Computed values

formula & space group & system & measured & theory & remark & result \\
\hline
TlHg$_2$AgSe$_2$S$_2$ & Cm, #8 & - & - & optB88-vdW & - & mean atomic volume 28.2 Å³ per atom \\
Nb8V & I4/mmm & - & - & GFN1-xTB (tight binding) & - & G$_H$ 43.09 GPa; Hill-averaged Young's modulus 114.2 GPa; elastic modulus C$_{11}$ 152.3 GPa; elastic modulus C$_{12}$ 91.18 GPa; elastic modulus C$_{13}$ 91.12 GPa; elastic modulus C$_{33}$ 131.9 GPa \\
Cd$_3$HgSeTe$_3$ & P3m1, #156 & - & - & PBEsol & - & lowest q = 0 optical phonon frequency ν$_{opt}$ (minus sign if imaginary) 19.96 cm⁻¹; directionally averaged lattice thermal conductivity κ$_L$ at 300 K 1.885 W m-1 K-1; lattice thermal conductivity perpendicular to the c axis at 300 K 2.012 W m-1 K-1; κ$_L$ along the c axis at 300 K 1.633 W m-1 K-1; average lattice thermal conductivity of the isotopically pure crystal at 300 K 1.898 W m-1 K-1 \\
GaCu$_2$Ag$_4$ & I4/mmm, #139 & - & - & PBEsol & - & density of states within about 0.2 eV of the Fermi energy 0.276 states/eV per atom; G$_H$ 32.32 GPa; Hill-averaged Young's modulus 88.53 GPa; elastic modulus C$_{11}$ 154.8 GPa; elastic modulus C$_{12}$ 82.78 GPa; elastic modulus C$_{13}$ 108.3 GPa \\
PdMgSrSi$_2$ & I-4m2, #119 & - & - & r2SCAN+D3(BJ)-ATM & - & mean atomic volume 19.5 Å³ per atom \\
Na$_2$Cs$_2$OAt$_2$ & I4/mmm, #139 & - & - & r2SCAN+rVV10 & - & calculated bandgap 1.59 eV \\
In5P2As3 & I-4m2 & - & - & PET-OMat-S (machine-learned potential) & - & lowest q = 0 optical phonon frequency ν$_{opt}$ (minus sign if imaginary) 44.62 cm⁻¹; directionally averaged lattice thermal conductivity κ$_L$ at 300 K 18.89 W m-1 K-1; lattice thermal conductivity perpendicular to the c axis at 300 K 21.09 W m-1 K-1; average lattice thermal conductivity of the isotopically pure crystal at 300 K 18.92 W m-1 K-1 \\
Sc$_2$PBi & P6$_3$/mmc, #194 & ε$_{biax}$ = +1.5% in the (11-20) plane, all other strains zero & - & HSE06 & - & density of states within about 0.2 eV of the Fermi energy 0.272 states/eV per atom; strain-induced change in total energy 5.941 meV per atom; average in-plane stress (σ$_{xx}$ + σ$_{yy}$)/2 (tensile > 0) 2.738 GPa \\
GaRhSr & P4/nmm, #129 & +1.5% equibiaxial strain in (001) & - & HISS & without LO-TO splitting & maximum zone-center phonon frequency (no LO-TO splitting) 227 cm⁻¹ \\
CuSr$_2$O$_3$ & Immm, #71 & +2% uniaxial strain parallel to [001] & unstrained CuSr2O3 (Immm): volume = 14.54 Å³/atom (diffraction) & PET-MAD-S 1.6 (machine-learned potential) & - & mean atomic volume 14.6 Å³ per atom \\
In4GaAlP2As4 & P1 & - & - & SCAN+rVV10 & - & excess enthalpy over a mechanical mixture of R3 Ga$_5$AlP$_2$As$_4$ and R3 In$_5$AlP$_2$As$_4$ 7.828 meV per atom \\
NiMo & Pmma, #51 & - & - & r2SCAN & - & mean atomic volume 12.9 Å³ per atom \\
NbW$_2$Sb & P4$_2$/mmc, #131 & fixed Ta$_2$NbSb cell & - & SCAN & - & calculated bandgap 0.00 eV \\
Zn$_3$SrO$_4$ & Pm-3m, #221 & - & - & PBEsol & - & mean atomic volume 11.7 Å³ per atom \\
TlGaSSe & C2/m & +3% uniaxial strain along [100] & - & optB86b-vdW & - & calculated bandgap 0.43 eV \\
CoIrRuNb & Pmmm, #47 & - & - & PBEsol & - & formation energy per atom -0.34 eV/atom \\
Pb$_7$Ge$_4$Si & P3m1, #156 & - & - & LDA & - & formation energy per atom 0.37 eV/atom \\
ordered K$_{0.5}$Rb$_{0.5}$MgSb & P4mm & - & - & PBEsol & doubtful & mean clamped-ion dielectric constant 7.718; mean long-wavelength refractive index 2.778 \\
PdCu4 & I4/m & +2.25% uniaxial strain along [001] & unstrained PdCu4 (P42/m): volume = 12.44 Å³/atom (diffraction) & HSE06 & - & mean atomic volume 12.7 Å³ per atom \\
Ga$_2$CdO$_4$ & P-42m, #111 & -1.2% equibiaxial strain in (001) & - & PBEsol & - & strain-induced change in total energy 1.832 meV per atom; average in-plane stress (σ$_{xx}$ + σ$_{yy}$)/2 (tensile > 0) -1.777 GPa \\
InZrSi$_2$ & P4/mmm, #123 & - & - & optB88-vdW & - & calculated bandgap 0.00 eV \\
RbTlSiSe3 & P1 & - & - & LDA & doubtful: it includes the strain energy of another functional's geometry & formation energy per atom -0.67 eV/atom \\
ScBiS$_3$ & P2$_1$/m, #11 & - & - & HSE06 & - & electron effective mass m* 0.95 m₀ \\
beta-WO$_3$ & Pbcn, #60 & - & WO3 (P21/c): volume = 13.24 Å³/atom (diffraction) & r2SCAN & - & mean atomic volume 13.5 Å³ per atom \\